Simulation summary

compound, space group, system, measured, theory, theoretical band gap [eV]
AgS2Sc, "I-42d, no. 122", -, -, HSE, 2.85
Cs2RbKH4, P4/mmm, -, -, HSE, 2.82
Pb2SSe, "C2/m, no. 12", under biaxial strain of -1% in the (001) plane, "unstrained PbS0.5Se0.5 (alloy, Fm-3m): band gap 0.33 eV (300 K)", HSE12s, 0.53
wurtzite-derived Mg2N3P, -, under biaxial strain of +1% in the (100) plane, "unstrained Mg2N3P (Cmc21): band gap 5.0 eV (powder, diffuse reflectance)", r²SCAN, 4.25
CdSe4Zn3, "R3m, no. 160", under biaxial strain of +2.4% in the (11-20) plane, "CdSe4Zn3 (alloy, F-43m): band gap 2.46 eV (film, 15 K, photoluminescence)", HSE, 1.59
cinnabar-type HgTe, -, shear strain of +2.4% between the [11-20] and [0001] directions, unstrained HgTe (phase not stated): band gap 0.0 eV (zero-gap material), r²SCAN0, 2.09
CsPS3, "Immm, no. 71", -, -, HSE, 3.10
Ba2P2Zn, "Ibam, no. 72", -, -, DD-RSH-CAM, 1.38
4H-Ag, -, -, "Ag (Fm-3m): band gap 0 eV (a metal, no gap)", HISS, 0.00
BeMgCd2Se4, P-42m, -, -, DD-RSH-CAM, 2.95
Pb3S2Se, C2/c, "-2.4% biaxial strain in the (001) plane, other dimensions held", -, r²SCAN+rVV10, 0.24
BaCaHg2Al2, P-3m1, -, -, HSE, 0.00
Heusler TiNi2Ga, Fm-3m, -, -, HSEsol, 0.00
CdCsNaSe2, "I-4m2, no. 119", -, -, BLYP, 1.21
Al5Mo, "R-3c, no. 167", -, -, HISS, 0.00
MnFeNiGa, F-43m, at 10 GPa, -, r²SCAN, 0.00